DFT results

Q: What does GGA-PBEsol give for tetragonal HgSnPb2Te4 [P4/mmm, no. 123] (+3% (110) biaxial strain)?
A: The strain along the (110) plane normal is -0.839 %.

Q: What does LAK give for tetragonal Sn2MgCa [P4/mmm, no. 123] (remark: doubtful)?
A: The average v_F is 7.665 10⁵ m/s.

Q: What does rev-vdW-DF2 give for orthorhombic ordered Sn0.125Ge0.875 [Pmm2, no. 25]?
A: The computed E_g is 0.00 eV.
In the lab, Sn0.125Ge0.875 (alloy, Fd-3m) shows a band gap of 0.44 eV (film, 295 K, micro-photoluminescence peak of the direct band-edge emission).

Q: What does GGA-PBEsol give for cubic Zn3V [Pm-3m, no. 221]?
A: The DOS near E_F (about ±0.2 eV) is 0.471 states/eV per atom and the average v_F is 3.742 10⁵ m/s.

Task: estimate the WC result for ScNaF4 [R-3m] (+1.6% uniaxial strain along [0001]).
Answer: computed E_g^dir 6.120 eV

Task: estimate the DFT-LDA result for tetragonal NiPtMn6 [P4/mmm, no. 123] (remark: doubtful).
Answer: cell volume per atom 10.7 A^3/atom

Q: What does DFT-LDA give for trigonal AlCaLiF6 [P-31c, no. 163] (+0.75% (0001) biaxial strain)?
A: The m_e* is 0.57 m_0.

Task: estimate the GGA-PBE result for In3GaTe4 [I422] (+3% biaxial strain in the (001) plane).
Answer: computed E_g 0.23 eV

Q: What does GGA-PBE give for rhombohedral Hg2Mn2S3Se [R3m, no. 160] (remark: not the ground state)?
A: The cell volume per atom is 25.2 A^3/atom.

Task: estimate the GGA-PBEsol result for SiO2 [Fd-3m].
Answer: cell volume per atom 17.1 A^3/atom
Experimentally, it has a volume of 15.04 Å³/atom (diffraction).

Task: estimate the SevenNet-0 (machine-learned potential) result for Sc2In2GaN5 [Imm2].
Answer: enthalpy of formation -0.68 eV/atom

Q: What does DFT-LDA give for trigonal TiZrHfN3 [P3m1, no. 156] (+1.6% (0001) biaxial strain)?
A: The computed E_g is 0.00 eV.

Q: What does GGA-PBE give for RbZrFeAs2 [I-4m2] (spins alternating (101) planes)?
A: The net magnetic moment μ is 0.00 μ_B/atom.

Task: estimate the GFN1-xTB (tight binding) result for 2H-SiC (-1.5% (10-10) biaxial strain).
Answer: cell volume per atom 11.1 A^3/atom
Experiment gives unstrained SiC (P63mc) a volume of 10.34 Å³/atom (diffraction).

Task: estimate the HSE06@PBE result for YInAlGaO6 [R3] (+1% biaxial strain in the (0001) plane, other dimensions held).
Answer: computed E_g^dir 4.374 eV

Task: estimate the GGA-PBE result for hexagonal Na3Cl2I [P-6m2, no. 187].
Answer: hole effective mass m_h* harmonically averaged over directions 0.623 m_0